Computed values

WC gives cubic C1 Hf4 N3 (#221) a formation energy of -1.93 eV/atom.

PET-MAD-S 1.6 (machine-learned potential) predicts that orthorhombic C1 Nb1 Ta1 Te1 (#44) has a formation energy of -0.08 eV/atom.

MACE-MPA-0+D3(BJ) (machine-learned potential) gives hexagonal Na3Sb (P63/mmc) a formation energy of -0.44 eV/atom. In experiments on it, the formation enthalpy is -47.2 kcal/mol (Na3Bi type, 298 K).

MACE-MPA-0 (machine-learned potential) predicts that rhombohedral Cd4 S3 Se2 Zn1 (#160) has a formation energy of -0.63 eV/atom.

PBEsol predicts that CsCl-type ScAg has a formation energy of -0.31 eV/atom. In the lab, it shows a formation enthalpy of -52.5 kJ/mol.

PBE+D4 predicts that cubic Cl6 Cs2 Ga1 K1 (#216) (remark: doubtful: it includes the strain energy of another functional's geometry) has a formation energy of -1.68 eV/atom.

SevenNet-0 (machine-learned potential) predicts that orthorhombic O6 Pt3 Zn1 (#65) has a formation energy of -0.71 eV/atom.

PET-OMAD-S+D3(BJ) (machine-learned potential) gives rhombohedral As1 I6 Sb1 (#146) a formation energy of -0.64 eV/atom.

PBE+D3(BJ) gives a two-dimensional (2D) nanosheet of rhombohedral Bi1 S1 Sb1 Te2 (#160) (1 ML) a formation energy of -0.12 eV/atom.

PET-OMat-S (machine-learned potential) gives orthorhombic Co1 Ni1 Pt2 (#47) a formation energy of -0.10 eV/atom.

MACE-MPA-0 (machine-learned potential) predicts that monoclinic Al2 B1 N3 (#8) has a formation energy of -1.16 eV/atom.

r2SCAN predicts that orthorhombic O4 Sn1 Zn2 (#55) has a formation energy of -1.73 eV/atom.